DFT results

PBEsol gives ZnCu (Pmma) (keeping the AlCu lattice) a room-temperature resistivity of 4 μΩ cm. Experimentally, unstrained ZnCu (Pm-3m) has a resistivity of 5 μΩ cm.

PBEsol predicts that LiAg (P-6m2) (keeping the LiPt lattice) (remark: doubtful) has a room-temperature resistivity of 6 μΩ cm.

PBEsol gives Pt2Al3 (P-3m1) (biaxial ε_∥ = +3%, (0001) plane) a room-temperature resistivity of 8 μΩ cm.

r²SCAN gives C11b Ti2Pd a room-temperature resistivity of 15 μΩ cm.

PBEsol gives HfTa3Al2C2 (P3m1) a room-temperature resistivity of 21 μΩ cm.

PBEsol gives Cu3Al (Pm-3n) a room-temperature resistivity of 12 μΩ cm.

PBEsol predicts that fluorite-type NbH2 (Fm-3m) (-1.2% uniaxial strain along [001]) has a room-temperature resistivity of 11 μΩ cm.

PBEsol gives face-centered cubic Ag (20 GPa) a room-temperature resistivity of 1 μΩ cm. In the lab, Ag (cubic, Fm-3m) at ambient pressure shows a resistivity of 1.59 μΩ cm (293 K).

PBEsol gives Ag2Au (R-3m) a room-temperature resistivity of 2 μΩ cm.

r²SCAN gives rock-salt ZrN (Fm-3m) (4 GPa) a room-temperature resistivity of 14 μΩ cm. As measured, ZrN (fcc, Fm-3m) at ambient pressure has a resistivity of 21 μΩ cm.

PBEsol predicts that anti-NiAs-type NbN (+2.4% equibiaxial strain in (0001), other strain components zero) has a room-temperature resistivity of 17 μΩ cm. In experiments on unstrained NbN (cubic, Fm-3m), the resistivity is 58 μΩ cm.

PBEsol gives CsCl-type PdCu (uniaxial ε_[110] = +2%, ε_⊥ = 0) a room-temperature resistivity of 5 μΩ cm. When unstrained PdCu (Pm-3m) is measured, the resistivity is 5.48 μΩ cm (polycrystal, 295 K, resistometry).